C54 titanium digermanide (Fddd), under uniaxial strain of +3% in the [010] direction by DFT-PBEsol -> atomic volume 15.9 Å³/atom; vs measured: unstrained TiGe2 (Fddd): volume = 15.97 Å³/atom (diffraction)
Sr2FeIr4Ge3 (P-4m2), under uniaxial strain of -1.5% in the [110] direction by LDA+SOC -> electronic density of states near the Fermi level (within about 0.2 eV) 0.653 states/eV per atom, largest atomic spin magnetic moment 2.482 μB, maximum magnitude of the site-projected orbital moment 0.093 μB
NpAl3 (Pm-3m), under uniaxial strain of +4.5% in the [110] direction by DFT-HSE06 (remark: not the ground state) -> atomic volume 20.1 Å³/atom
HgIn4Sb4S (R3m) by DFT-HSE06 (remark: doubtful: it includes the strain energy of another functional's geometry) -> heat of formation -0.23 eV per atom
Cs2NaNF6 (Fm-3m) by evGW0@r²SCAN -> calculated lowest direct bandgap 5.978 eV
AuAg5Sn6 (P-3m1) by PET-OMat-S (machine-learned potential) (remark: without LO-TO splitting) -> maximum zone-center phonon frequency (no LO-TO splitting) 164 cm-1
CI3F3Ge (C2/m) by SevenNet-l3i5+D3(BJ) (machine-learned potential) (remark: without LO-TO splitting) -> maximum zone-center phonon frequency (no LO-TO splitting) 1076 cm-1
tribromofluoromethane (Pnma), at a pressure of 4.5 GPa by DD-RSH-CAM -> calculated VBM–CBM gap 5.88 eV
Pt3Cu4 (R3m), +1% biaxial strain in the (0001) plane by DFT-r2SCAN -> unit-cell parameter a 2.720 angstrom, c lattice constant 44.35 angstrom, theoretical density 14.72 g cm⁻³, average nearest-neighbor distance 2.574 angstrom, d_min(Pt–first shell) 2.625 angstrom, longest Pt–X distance (X = first-shell neighbor) 2.892 angstrom
W3VSe8 (P-6m2) by DFT-HSE06 -> largest atomic spin magnetic moment 1.284 μB
Ag3Rh3Ir6Al4 (Cm), at a pressure of 2 GPa by DFT-HSE06 -> calculated VBM–CBM gap 0.00 eV
La4SnPbO10 (P2/m), +4.5% uniaxial strain along [010] by DFT-r2SCAN -> harmonic mean of the directional hole effective masses 1.930 m_e, strain energy per atom 18.66 meV atom⁻¹, uniaxial stress (+ tensile, − compressive) 9.442 GPa
Y2AuPd3 (P4mm), under uniaxial strain of +0.5% in the [100] direction by DFT-r2SCAN (remark: doubtful) -> electronic density of states near the Fermi level (within about 0.2 eV) 0.381 states/eV per atom
half-Heusler ErNiBi by DFT-r2SCAN -> atomic volume 21.9 Å³/atom
Ba2BiTaO6 (C2/m), +3% biaxial strain in the (010) plane, other dimensions held by GLLB-SC -> effective mass of electrons 0.61 m_e
Ni2Au4Cu3Sn3 (P3m1) by DFT-PBEsol (remark: doubtful: the cells may differ in a second way, such as a distortion that only some of them made, so their differences needn't come from the stated change) -> electronic density of states near the Fermi level (within about 0.4 eV) 0.439 states/eV per atom
Ni7Ag2 (P-62m) by MACE-MPA-0 (machine-learned potential) -> C44 15.31 GPa, ν_VRH 0.440
C2H3AgClN (P21/m), at 4.5 GPa by SG4 -> harmonic mean of the directional hole effective masses 1.900 m_e
uranium nitride chloride (P4/nmm) by DFT-PBEsol -> net spin moment 0.67 μ_B/atom
NiAg (Pmma), (010)-layered antiferromagnetic order by PBEsol+SOC (remark: doubtful) -> net spin moment 0.00 μ_B/atom
Mg5Zr4 (I4/mmm) by EAM (force field) -> atomic volume 21.9 Å³/atom
Rb2PbSb2 (Ibam) by DFT-r2SCAN -> GH 5.03 GPa, isotropic Young's modulus in the Voigt–Reuss–Hill (VRH) scheme 13.52 GPa, ν_VRH 0.344, longitudinal wave speed cL in a polycrystal 2.154 km s⁻¹, polycrystalline transverse sound velocity 1.051 km s⁻¹
V3Sb2 (R-3m) by DFT (LDA) (remark: doubtful: it includes the strain energy of another functional's geometry) -> heat of formation -0.16 eV per atom
PuTl3 (Pm-3m) by DFT-HSE06 (remark: doubtful: the result may have an error that comes from the set-up or the analysis) -> largest atomic spin magnetic moment 5.408 μB